Calculated properties

crystal & symmetry & case & experiment & method & result \\
\hline
TaNbO5 & P2/m & +2.4% biaxial strain in the (001) plane & - & r²SCAN & calculated energy gap 2.9 eV \\
orthorhombic germanium monosulfide & - & - & a = 10.47, b = 3.64, c = 4.3 Å (295 K, on the paper's own axes), density 4.2 g/cm³ (orthorhombic, B16 type) & rev-vdW-DF2 & unit-cell parameter a 10.56 Å; cell parameter along the b axis 3.685 Å; unit-cell edge length c 4.277 Å; volumetric mass density 4.176 g/cm³; mean nearest-neighbour distance 2.461 Å; minimum first-shell distance around Ge 2.461 Å \\
Li2ScTa & Pmm2 & - & - & GGA-PBEsol & Fermi-surface average of vF 3.219 10⁵ m/s \\
PdFePt3Ni3 & P-4m2 & - & - & GGA-PBE & average DOS within approximately ±0.2 eV of the Fermi level 0.951 states/eV per atom; spin polarization P close to the Fermi level -44.32 %; max. atomic spin moment ms 3.098 Bohr magnetons \\